Computed values

Within HSE03+SOC, CoAgCu<sub>2</sub>Al<sub>6</sub> in P3m1 is found to have a density of states within about 0.2 eV of the Fermi level of 0.160 states/eV per atom.
Within B3PW91, Cs<sub>3</sub>RhF<sub>6</sub> in C2/m (uniaxially strained by +1% along [010]) is found to have a calculated band gap of 4.79 eV.
rhombohedral MoS<sub>2</sub> (under +1.5% shear between [1-100] and [0001]) was studied in r2SCAN+D3(BJ), where its hole mass (harmonic mean over directions) equals 0.707 m_e, its energy relative to the unstrained cell equals 0.235 meV/atom and its shear stress equals 0.291 GPa. As measured, unstrained MoS2 (2H, P63/mmc) has a hole mass of 0.8 m_e (in the basal plane, 20 K, ARPES).
AgAu<sub>2</sub>InSb<sub>2</sub> in P-4m2 was studied in GGA-PBEsol, where its lowest optical phonon at the zone centre (negative if imaginary) equals 19.91 cm⁻¹.
Within GGA-PBEsol, YFeO<sub>3</sub> in R-3c (remark: doubtful) is found to have a reflectance at 589 nm of 12.30 %, a refractive index at 589 nm of 1.410, an extinction coefficient at 589 nm of 0.789, a refractive index at 193 nm of 2.161 and an extinction coefficient at 193 nm of 0.850.
Within WC, Fe2CdSi in P4/mmm is found to have a net magnetic moment of 0.55 μB/atom.
Within r2SCAN+rVV10, MnFePtNi<sub>5</sub> in Amm2 (constrained to the MnFeCoNi<sub>5</sub> lattice) is found to have a calculated band gap of 0.00 eV.
mitrofanovite Pt<sub>3</sub>Te<sub>4</sub> was studied in HSE06, where its density of states within about 0.2 eV of the Fermi level equals 0.261 states/eV per atom.